Simulation summary

ZnNiFe₂P (space group P4/mmm)
functional: DFT-PBEsol
remark: not the ground state
cell volume per atom: 14 Å³ per atom

CrB-type NbB, +3% biaxial strain in the (010) plane
functional: r2SCAN-L
N(E) within ~0.2 eV of EF: 0.240 states/eV per atom
mean Fermi velocity ⟨vF⟩: 5.249 10⁵ m/s
strain-induced change in total energy: 36.05 meV/atom
average of the two in-plane principal stresses (tension taken as positive): 16.41 GPa

C9H5N (space group P-1), -1.5% biaxial strain in the (010) plane
functional: r2SCAN+D3(BJ)
remark: doubtful
electron effective mass: 1.34 mₑ

In₃PSb₂ (space group Cm), on the lattice of In3AsSb2
functional: DFT-PBEsol
average nearest-neighbor distance ⟨dNN⟩: 2.799 Å
average nearest-neighbor distance at the 6-coordinate P site: 2.878 Å

Pd₃Co₃Fe (space group Imm2), at 12 GPa
functional: DFT-PBEsol
length of lattice vector a: 2.598 Å
lattice parameter b: 3.485 Å
c lattice constant: 18.38 Å
density ρ: 11.02 g/cc
average nearest-neighbor distance ⟨dNN⟩: 2.451 Å
shortest Co nearest-neighbour distance: 2.320 Å

Sn₃MgO₄ (space group P4mm), at 2 GPa
functional: hybrid DFT (HSE06)
calculated smallest direct gap: 2.404 eV

Mn₂YB₆ (space group Immm)
functional: TM
remark: doubtful: it includes the strain energy of another functional's geometry
ΔHf: -0.6 eV atom⁻¹

Ni₆Ti₇ (space group R3̄m), -0.75% biaxial strain in the (0001) plane
functional: DFT (r2SCAN)
N(E) within ~0.4 eV of EF: 1.136 states/eV per atom
strain-induced change in total energy: 1.318 meV/atom
average of the two in-plane principal stresses (tension taken as positive): -2.333 GPa

InB₃NP₃ (space group Pm), at 3 GPa
functional: DFT-PBEsol
cell volume per atom: 13 Å³ per atom

PdCo₃Ca₂Ge₂P₂ (space group C2)
functional: DFT (LDA)
remark: doubtful: it includes the strain energy of another functional's geometry
ΔHf: -0.8 eV atom⁻¹

C₈H₂I₄O₄ (space group C2/m)
functional: r2SCAN+D3(BJ)
remark: doubtful
electron effective mass: 0.86 mₑ

CrAgP₂S₆ (space group P2/c), +2.4% uniaxial strain along [001], other dimensions held
functional: r2SCAN+rVV10
remark: not the ground state; doubtful
directionally averaged hole effective mass (harmonic mean): 0.993 mₑ

InCdLiTe₂Se (space group P1), P1 order with 56% unlike pairs
functional: DFT-PBEsol
cell volume per atom: 31 Å³ per atom

guanajuatite (Bi₂Se₃), -0.75% uniaxial strain along [010]
functional: hybrid DFT (HSE06)
calculated smallest direct gap: 1.535 eV
lab value: unstrained Bi2Se3 (tetradymite, R-3m): band gap 0.27 eV (298 K)

AuCs₂H₅ (space group I4mm), -2% biaxial strain in the (001) plane
functional: hybrid DFT (HSE06)
calculated smallest direct gap: 2.275 eV
directionally averaged hole effective mass (harmonic mean): 1.365 mₑ
strain-induced change in total energy: 1.057 meV/atom
average of the two in-plane principal stresses (tension taken as positive): -0.363 GPa

Hf₅Ge₃ (space group P6₃/mcm)
functional: v2-sregTM
calculated Eg: 0.0 eV
lab value: band gap 0 eV (metallic, no gap)

SnAlLaCa (space group Amm2)
functional: DFT-PBEsol
cell volume per atom: 29 Å³ per atom

ZrCrGe (space group I4/mmm)
functional: MACE-MPA-0 (machine-learned potential)
remark: not the ground state
bulk elastic modulus: 119 GPa

C₃H₈ClNO₄ (space group P2₁/c), at 1 GPa
functional: SCAN+rVV10
remark: doubtful
directionally averaged hole effective mass (harmonic mean): 4.060 mₑ

Al₅NAs₂P₂ (space group R3m)
functional: DFT-PBEsol
cell volume per atom: 19 Å³ per atom

C₃H₁₂GaN (space group R3m)
functional: HSE06+BSE
binding energy E_bind of the lowest momentum-direct exciton: 2.053 eV
energy of the first bright exciton: 4.939 eV
real part of the complex refractive index at 589 nm with excitonic effects: 1.690

Pd₂USi₂ (space group I4/mmm), +1.2% biaxial strain in the (001) plane
functional: DFT (r2SCAN)
cell volume per atom: 17 Å³ per atom
lab value: unstrained Pd2USi2 (I4/mmm): volume 17.67 Å³/atom (diffraction)

AlSc₃YN₅ (space group Imm2)
functional: evGW0@PBEsol
strong-absorption edge at α = 10 × 10⁴ cm⁻¹: 2.452 eV
reflectance R at λ = 589 nm: 27.01 %
n at 589 nm: 3.153
extinction coefficient κ (λ = 589 nm): 0.177
n at 193 nm: 2.566
extinction coefficient κ (λ = 193 nm): 1.385

Ti2Ag (space group I4/mmm), -0.75% uniaxial strain along [001]
functional: mBEEF
cell volume per atom: 17 Å³ per atom